First-principles data

HSE06@PBE gives monoclinic ordered Ge₁.₅Si₁.₅N₄ [Pm] a calculated energy band gap of 4.85 eV.
DFT (PBEsol) gives ScInN2 [Pmn21] (+1.6% uniaxial strain along [001]) a hole conductivity effective mass (directional harmonic mean) of 1.031 m₀, a strain energy per atom of 0.866 meV per atom and a stress along the uniaxial loading direction (positive for tension) of 1.221 GPa.
DFT (PBE) gives monoclinic Cl₈ScTa [P2] a calculated lowest direct band-gap energy E_dir of 2.072 eV.
r2SCAN meta-GGA gives tetragonal Ca₂FNiO₃ [P4/nmm] a net spin moment of 0.14 μB per atom.
DFT-LDA gives trigonal Ag₃Co₂Cu₁₁ [P3m1] (-2.4% uniaxial strain along [0001]) a net spin moment of 0.18 μB per atom.
PBE+rVV10L predicts that monoclinic N₃Sc₂Y [C2/m] (remark: doubtful: it includes the strain energy of another functional's geometry) has a formation energy from the elements of -1.90 eV/atom.
MACE-MPA-0 (machine-learned potential) gives rhombohedral ordered Ge₀.₁₂₅Si₀.₈₇₅C [R3m] an elastic tensor component C44 of 128.6 GPa, a Voigt-Reuss-Hill Poisson ratio ν_VRH of 0.207, a Vickers hardness HV from an empirical formula of 23.03 GPa, a longitudinal wave speed cL in a polycrystal of 10.82 km s⁻¹, a speed of sound (shear waves, polycrystal) of 6.578 km s⁻¹ and a Debye temperature from elastic constants of 980.2 K.
DFT (PBEsol) gives monoclinic Bi₂Sb [C2/m] (+1% uniaxial strain along [001]) a strain energy per atom of 0.313 meV per atom and a stress along the uniaxial loading direction (positive for tension) of 0.229 GPa.
SevenNet-l3i5 (machine-learned potential) predicts that fluorite H₂Hf has a formation energy from the elements of -0.46 eV/atom. In experiments on H2Hf (I4/mmm), the formation enthalpy is -142 kJ/mol (H2 reaction calorimetry at 334 K).
PET-OMat-S (machine-learned potential) gives cubic Mg₃P₂ [Pn-3m] a cell volume per atom of 21.8 Å3/atom. Measurements on it find a volume of 20.75 Å³/atom (diffraction).
SevenNet-l3i5 (machine-learned potential) gives orthorhombic C₄TiVZr₂ [Pmmm] (+2% uniaxial strain along [100]) a strain energy per atom of 5.337 meV per atom and a stress along the uniaxial loading direction (positive for tension) of 7.373 GPa.
optB88-vdW predicts that trigonal S₃TaTeTi [P3m1] (on the lattice of TaMoS3Te) has a density of states within about 0.2 eV of the Fermi energy of 0.957 states/eV per atom.
MACE-MPA-0 (machine-learned potential) gives rhombohedral C₇PbSi₆ [R3m] a formation energy from the elements of 0.05 eV/atom.
DFT (PBEsol) predicts that tetragonal O₈PbSiZr₂ [I-4m2] (+1.6% uniaxial strain along [001]) has a ⟨ε⊥⟩ of -0.541 %.
PET-MAD-S 1.6+D3(BJ) (machine-learned potential) predicts that trigonal AlAs₃GaIn [P3m1] has a Voigt–Reuss–Hill shear modulus of 34.56 GPa, an aggregate Young's modulus Y (VRH) of 87.83 GPa, an elastic tensor component C11 of 114.7 GPa, an elastic tensor component C12 of 40.47 GPa, an elastic tensor component C13 of 33.16 GPa and an elastic tensor component C33 of 132.0 GPa.
DFT (PBE) gives RuV2NbO8 [Cm] a calculated energy band gap of 0.00 eV.
DFT-LDA gives rhombohedral MoTa [R-3m] (remark: doubtful: it includes the strain energy of another functional's geometry) a formation energy from the elements of -0.10 eV/atom.
PET-OMat-S (machine-learned potential) predicts that monoclinic ordered Ta₀.₅Nb₀.₅NiAl₂ [Cm] has a wavenumber of the lowest-lying optical phonon at the Brillouin zone centre (negative if imaginary) of 71.80 cm-1.
DFT (PBEsol) predicts that tetragonal CrN₂Ti [P4/mmm] (+2.4% biaxial strain in the (110) plane) has a density of states within about 0.2 eV of the Fermi energy of 0.402 states/eV per atom, a mean Fermi velocity ⟨vF⟩ of 4.984 10⁵ m/s, a spin polarisation near the Fermi level of 3.61 %, a largest local spin magnetic moment μ_spin of 2.115 Bohr magnetons and an average in-plane stress (σxx + σyy)/2 (tensile > 0) of 13.87 GPa.
DFT (PBE) gives rhombohedral N₄Nb₂TaZr [R3m] a formation energy from the elements of -1.16 eV/atom.
revPBE gives orthorhombic CrMnO₄ [Cmmm] (at 15 GPa) a net spin moment of 0.15 μB per atom. Experiment gives Mn0.5Cr0.5O2 (alloy, orthorhombically distorted rutile, CaCl2 type, Pnnm) at ambient pressure a saturation moment per atom of 0.107 μB.
HSE06@PBE predicts that α-cristobalite SiO2 [P41212] has a calculated lowest direct band-gap energy E_dir of 7.640 eV. Measurements on SiO2 (P42/mnm) find an optical gap of 8.75 eV (single crystal, 290 K, optical absorption threshold).
MACE-MPA-0 (machine-learned potential) predicts that As2OTe2 [P4/nmm] has a cell volume per atom of 22.8 Å3/atom.
DFT (PBE) gives orthorhombic ordered Na₀.₅Li₀.₅C [Imm2] (+2% biaxial strain in the (010) plane) (remark: without LO-TO splitting) a highest Γ-point phonon frequency of 1874 cm-1.
DFT (PBEsol) predicts that orthorhombic S₄SnTa [Cmmm] (at 3 GPa) has a length of lattice vector a of 8.335 angstrom, a lattice parameter b of 8.231 angstrom, a lattice parameter c of 3.676 angstrom, a crystallographic density Dx of 5.636 g cm⁻³, a mean NN distance of 2.431 angstrom and an average Ta-site bond length (6 nearest neighbors) of 2.424 angstrom.
revPBE predicts that half-Heusler PdSnZr has a B0 of 114 GPa.
DFT (PBE) gives HfGeO4 [P21/c] a hole conductivity effective mass (directional harmonic mean) of 1.874 m₀, a Voigt–Reuss–Hill shear modulus of 106.9 GPa, an aggregate Young's modulus Y (VRH) of 273.1 GPa, a Voigt-Reuss-Hill Poisson ratio ν_VRH of 0.277 and a longitudinal wave speed cL in a polycrystal of 6.670 km s⁻¹.
DFT (PBEsol) gives rhombohedral AlCu [R-3m] a cell volume per atom of 13.3 Å3/atom. Measurements on AlCu (C2/m) find a volume of 14.03 Å³/atom (diffraction).
MS2 predicts that cubic CoMnPb [F-43m] has a density of states within about 0.2 eV of the Fermi energy of 1.143 states/eV per atom, a mean Fermi velocity ⟨vF⟩ of 2.881 10⁵ m/s, a spin polarisation near the Fermi level of -64.64 % and a largest local spin magnetic moment μ_spin of 3.862 Bohr magnetons.
DFT-LDA predicts that orthorhombic AsIn₃PSb [Imm2] has a formation energy from the elements of -0.13 eV/atom.
PBEsol0 predicts that monoclinic Ba₂LaO₆Ta [C2/m] (-1% biaxial strain in the (001) plane) has a calculated energy band gap of 5.72 eV.
DFT (PBE) gives monoclinic ordered PtNi₃Ge₀.₅Si₃.₅ [Pm] (-1% biaxial strain in the (001) plane) a cell volume per atom of 13.1 Å3/atom.